Simulation summary

According to MACE-MPA-0 (machine-learned potential), rhombohedral PdCo3GeSi3 (R3) has an arithmetic mean of the Voigt and Reuss shear moduli of 76.90 GPa, a Hill Young's modulus E_H of 204.3 GPa, an elastic constant C11 of 300.4 GPa, an elastic constant C12 of 143.9 GPa, an elastic constant C13 of 141.1 GPa and an elastic constant C33 of 333.0 GPa.
According to PET-OMat-S (machine-learned potential), rhombohedral Fe3InO6 (R3) has an arithmetic mean of the Voigt and Reuss shear moduli of 69.08 GPa, a Hill Young's modulus E_H of 182.8 GPa, an elastic constant C11 of 293.7 GPa, an elastic constant C12 of 141.9 GPa, an elastic constant C13 of 118.6 GPa and an elastic constant C33 of 222.8 GPa.
At the SevenNet-0+D3(BJ) (machine-learned potential) level, monoclinic HfGeO4 (C2/m) shows an arithmetic mean of the Voigt and Reuss shear moduli of 34.40 GPa, a Hill Young's modulus E_H of 95.68 GPa, a Poisson's ratio (Hill) of 0.391, a speed of sound (longitudinal, polycrystalline) of 5.321 km/s, a S-wave velocity of the polycrystalline material of 2.255 km/s and a θ_D from elastic constants of 323.7 K.
At the PBEsol level, trigonal ZnCd2S3 (P3m1) shows an arithmetic mean of the Voigt and Reuss shear moduli of 20.71 GPa, a Hill Young's modulus E_H of 56.18 GPa, an elastic constant C11 of 95.35 GPa, an elastic constant C12 of 48.60 GPa and an elastic constant C13 of 46.33 GPa.
According to PET-MAD-S 1.6 (machine-learned potential), TiMoCSi (R3m) has an arithmetic mean of the Voigt and Reuss shear moduli of 99.84 GPa, a Hill Young's modulus E_H of 252.7 GPa, an elastic constant C11 of 278.3 GPa, an elastic constant C12 of 99.82 GPa, an elastic constant C13 of 132.0 GPa and an elastic constant C33 of 351.4 GPa.
According to MACE-MPA-0 (machine-learned potential), tetragonal HfRuSr2O6 (P4/mmm) has an arithmetic mean of the Voigt and Reuss shear moduli of 78.26 GPa, a Hill Young's modulus E_H of 202.4 GPa, a Poisson's ratio (Hill) of 0.293, a speed of sound (longitudinal, polycrystalline) of 6.277 km/s, a S-wave velocity of the polycrystalline material of 3.395 km/s and a θ_D from elastic constants of 474.1 K.
According to PET-OMAD-S (machine-learned potential), CdSiN2 (P3m1) has an arithmetic mean of the Voigt and Reuss shear moduli of 67.01 GPa, a Hill Young's modulus E_H of 175.8 GPa, an elastic constant C11 of 232.0 GPa, an elastic constant C12 of 101.9 GPa, an elastic constant C13 of 91.86 GPa and an elastic constant C33 of 393.0 GPa.
At the PET-OMat-S (machine-learned potential) level, NiCo2Si (Fm-3m) (remark: doubtful: the cell is unstable against strain in DFT) shows an arithmetic mean of the Voigt and Reuss shear moduli of 46.85 GPa, a Hill Young's modulus E_H of 131.2 GPa, an elastic constant C11 of 227.3 GPa, an elastic constant C12 of 217.4 GPa, an elastic constant C44 of 133.4 GPa and a Poisson's ratio (Hill) of 0.401.
At the CHGNet 0.3.0 (machine-learned potential) level, monoclinic VTiNb2O8 (Cm) shows an arithmetic mean of the Voigt and Reuss shear moduli of 24.65 GPa, a Hill Young's modulus E_H of 69.43 GPa, a Poisson's ratio (Hill) of 0.408, a speed of sound (longitudinal, polycrystalline) of 6.112 km/s, a S-wave velocity of the polycrystalline material of 2.409 km/s and a θ_D from elastic constants of 341.9 K.
According to PBE, rock-salt LiCl has an arithmetic mean of the Voigt and Reuss shear moduli of 20.60 GPa, a Hill Young's modulus E_H of 50.93 GPa, an elastic constant C11 of 52.68 GPa, an elastic constant C12 of 21.88 GPa, an elastic constant C44 of 25.04 GPa and a Poisson's ratio (Hill) of 0.236. Measurements on it find a shear modulus of 19.23 GPa (rock salt, 295 K, Hill average of measured single-crystal constants, ultrasonic pulse), a Young's modulus of 47.97 GPa (NaCl structure, polycrystal, 298 K, Voigt-Reuss-Hill average of single-crystal constants, from single-crystal elastic constants), a C11 of 49.4 GPa (single crystal, 300 K), a C12 of 22.8 GPa (rock-salt, single crystal, 298 K), a C44 of 25 GPa (cubic, 298 K) and a Poisson's ratio of 0.245 (298 K).
According to MACE-MPA-0 (machine-learned potential), TaMoN2 (P-6m2) has an arithmetic mean of the Voigt and Reuss shear moduli of 147.1 GPa, a Hill Young's modulus E_H of 390.9 GPa, an elastic constant C11 of 579.8 GPa, an elastic constant C12 of 265.6 GPa, an elastic constant C13 of 247.8 GPa and an elastic constant C33 of 757.4 GPa.
At the PBEsol level, trigonal AlInP2 (P3m1) (constrained to the InAlAs2 lattice) shows an arithmetic mean of the Voigt and Reuss shear moduli of 35.62 GPa, a Hill Young's modulus E_H of 84.52 GPa, an elastic constant C11 of 95.75 GPa, an elastic constant C12 of 23.78 GPa and an elastic constant C13 of 13.81 GPa.
According to PET-OMat-S (machine-learned potential), Fe3ZnC (Pm-3m) has an arithmetic mean of the Voigt and Reuss shear moduli of 85.95 GPa, a Hill Young's modulus E_H of 221.1 GPa, an elastic constant C11 of 363.4 GPa, an elastic constant C12 of 76.73 GPa, an elastic constant C44 of 60.23 GPa and a Poisson's ratio (Hill) of 0.286.
At the SevenNet-l3i5 (machine-learned potential) level, trigonal SnMgP2 (P3m1) shows an arithmetic mean of the Voigt and Reuss shear moduli of 21.35 GPa, a Hill Young's modulus E_H of 55.95 GPa, an elastic constant C11 of 75.85 GPa, an elastic constant C12 of 35.99 GPa, an elastic constant C13 of 28.98 GPa and an elastic constant C33 of 104.6 GPa.
According to GFN1-xTB (tight binding), monoclinic Al2PAs (Cm) has an arithmetic mean of the Voigt and Reuss shear moduli of 33.29 GPa and a Hill Young's modulus E_H of 85.97 GPa.
According to MACE-MPA-0 (machine-learned potential), monoclinic RuTaSe4 (P2_1/c) has an arithmetic mean of the Voigt and Reuss shear moduli of 50.13 GPa, a Hill Young's modulus E_H of 133.8 GPa, a Poisson's ratio (Hill) of 0.335, a speed of sound (longitudinal, polycrystalline) of 4.910 km/s, a S-wave velocity of the polycrystalline material of 2.447 km/s and a θ_D from elastic constants of 302.3 K.